Computed values

Calculations on Pb2MgMoO6 in C2/m with WC (remark: doubtful: it includes the strain energy of another functional's geometry) yield a formation energy from the elements of -1.9 eV per atom. Calculations on HfZr3Mo2Si4 in Immm with HSE06 (remark: doubtful: it includes the strain energy of another functional's geometry) yield a relative energy vs. Amm2 ordering of 0.219 meV atom⁻¹. Calculations on SrMgSi in Pnma (under uniaxial strain of -1% in the [100] direction) with HSE06 yield a calculated Eg of 0.3 eV. With HSE06+D3, we obtain for LaSeCl in Pmmn (with the lattice vectors of YSeCl) a calculated minimum direct energy gap of 2.772 eV. Calculations on CaFeIrGe2 in I-4m2 (+1.5% (100) biaxial strain) with r2SCAN yield a volume of 18 Å3/atom. Calculations on CFN in I4mm with rVV10 yield a calculated Eg of 5.5 eV. With r2SCAN, we obtain for Ge5Si2 in R3m (P = 1.5 GPa) a relative volume variation of -1.794 %. Calculations on Nb5Ni in Cmmm (under uniaxial strain of -2% in the [001] direction) with PBEsol yield a volume of 16 Å3/atom. Experiment gives unstrained Nb5Ni (Fd-3m) a volume of 16.44 Å³/atom (diffraction). Calculations on Cd2HgBeTe4 in Cm with r2SCANh yield a calculated minimum direct energy gap of 1.479 eV. Calculations on CuAgB2Se4 in I-4 (+1.5% (001) biaxial strain) with HSE06 yield a calculated minimum direct energy gap of 2.611 eV, an E_strain of 1.987 meV atom⁻¹ and an average in-plane stress (tensile positive) of 1.472 GPa. Calculations on HNiOCl in Cm (UUD spin structure) with PBEsol yield an avg. NN distance rNN of 1.564 Å. Calculations on beta-PbO in Pbcm (+1.2% biaxial strain in the (100) plane) with revTPSS yield a calculated Eg of 2.0 eV. When unstrained PbO (orthorhombic beta, Pbcm) is measured, the band gap is 2.5 eV.